Simulation summary

## In$_4$Te$_2$SeS (Cm, No. 8), -2.25% biaxial (100) strain at constant perpendicular cell length
HSE06@PBE results
calculated band gap: 0.69 eV

## ZrSnSi$_2$O$_8$ (Immm, No. 71), -4.5% biaxial (001) strain at constant perpendicular cell length
HSE06@PBE results
calculated band gap: 5.55 eV

## CsLuTi$_2$O$_6$ (Amm2, No. 38), pressurized to 4.5 GPa
hybrid DFT (HSE06) results
calculated band gap: 3.78 eV

## theta-Al$_2$O$_3$, biaxial ε$_∥$ = +0.8%, (001) plane
HSE06@PBE results
calculated band gap: 6.37 eV
experiment: unstrained Al2O3 (θ, C2/m): band gap = 7.4 eV

## cubic Co$_3$O$_4$, +0.75% [001] uniaxial strain
DFT (PBE) results
remark: doubtful
calculated band gap: 0.00 eV

## SnMoS$_4$ (P$\bar{6}$m2, No. 187)
GW (G0W0 from PBE) results
calculated band gap: 0.43 eV

## BiSbTe3, sheet
HSE06@PBE results
calculated band gap: 1.24 eV

## K3ClI2 (P-3m1), -1.2% biaxial strain in the (11-20) plane
PBE0 results
calculated band gap: 5.54 eV

## ZrTiSe$_4$ (P2/m, No. 10), biaxial ε$_∥$ = -1.2%, (100) plane
DFT (PBEsol) results
calculated band gap: 0.00 eV

## cubic SrTiO$_3$ (Pm$\bar{3}$m, No. 221), +0.75% [111] uniaxial strain
DFT (r2SCAN) results
calculated band gap: 2.17 eV
experiment: unstrained SrTiO3 (Pm-3m): band gap = 3.2 eV (powder, photoelectrochemical photocurrent spectrum)

## Sb$_2$AsPO$_{10}$ (C2, No. 5), +0.75% [001] uniaxial strain
HSE06@PBE results
calculated band gap: 3.74 eV

## MoSeTe (P$\bar{3}$m1, No. 164)
HSE06@PBE results
calculated band gap: 0.93 eV

## zinc blende ZnTe, +1.6% [001] uniaxial strain, lateral dimensions fixed
DFT (PBE) results
calculated band gap: 0.98 eV
experiment: unstrained ZnTe (cubic, F-43m): band gap = 2.2 eV (298 K)

## TaW$_3$S$_7$Se (P3m1, No. 156)
optB88-vdW results
calculated band gap: 0.00 eV

## Hf$_3$SnO$_8$ (P2/m, No. 10)
HSE06@PBE results
calculated band gap: 4.99 eV

## Ba$_3$ZrHf$_2$O$_9$ (P4/mmm, No. 123)
HSE06@PBE results
calculated band gap: 5.23 eV

## BeZnS$_2$ (P3m1, No. 156), biaxial ε$_∥$ = -3%, (0001) plane
HSE06@PBE results
calculated band gap: 3.91 eV

## Ga$_3$AlAs$_4$ (Pm, No. 6), biaxial ε$_∥$ = -1%, (001) plane
DFT (PBE) results
calculated band gap: 0.86 eV
experiment: Ga0.75Al0.25As (alloy, F-43m): band gap = 1.81 eV (film, 300 K, direct, reflectivity)

## Re2S3Se, sheet
HSEsol results
calculated band gap: 0.00 eV

## SnSiO$_4$ (P$\bar{3}$m1, No. 164)
HSE06@PBE results
calculated band gap: 3.51 eV

## demicheleite-(I) (BiSI) (Pnma, No. 62), -3% [100] uniaxial strain
HSE06@PBE results
calculated band gap: 2.47 eV
experiment: unstrained BiSI (Pnma): optical gap = 1.58 eV (light polarised E perpendicular to c)

## AlN (Fm$\bar{3}$m, No. 225)
GW (G0W0 from PBE) results
calculated band gap: 6.03 eV
experiment: AlN (wurtzite, P63mc): band gap = 6.3 eV (298 K)

## Nb$_2$WMoSe$_8$ (Imm2, No. 44), biaxial ε$_∥$ = +2%, (010) plane
PBE+D3(BJ) results
calculated band gap: 0.00 eV

## PtSe$_2$, sheet, +1.5% equibiaxial in-plane strain
GFN1-xTB (tight binding) results
calculated band gap: 1.04 eV

## Ca$_2$SnSb (Amm2, No. 38), biaxial ε$_∥$ = +2.4%, (010) plane
revTPSS results
calculated band gap: 0.00 eV

## K2SnCl6 (Fm-3m), +1.2% uniaxial strain along [110]
hybrid DFT (HSE06) results
calculated band gap: 3.62 eV

## MgZn$_3$O$_4$ (I$\bar{4}$2m, No. 121), biaxial ε$_∥$ = +0.75%, (001) plane
GLLB-SC results
calculated band gap: 3.14 eV
experiment: Mg0.25Zn0.75O (alloy, wurtzite, P63mc): band gap = 3.8 eV (film, 300 K, optical absorption)

## ScGe2SbTe5 (P3m1)
hybrid DFT (HSE06) results
calculated band gap: 0.61 eV

## NbP (I41md), -2.4% biaxial strain in the (100) plane
hybrid DFT (HSE06) results
remark: doubtful: the step to a band edge, which was taken from another method's bands, may not hold here
calculated band gap: 0.00 eV
experiment: unstrained NbP (I41md): band gap = 0 eV (a metal, no gap)

## SrPbZrTiO$_6$ (Pmm2, No. 25)
GW (G0W0 from PBE) results
calculated band gap: 4.21 eV

## 2H-WSe2 (P63/mmc)
hybrid DFT (HSE06) results
calculated band gap: 1.44 eV
experiment: band gap = 1.2 eV (layer-type)

## Zn8S7Te (P3m1)
HSE06@PBE results
calculated band gap: 0.99 eV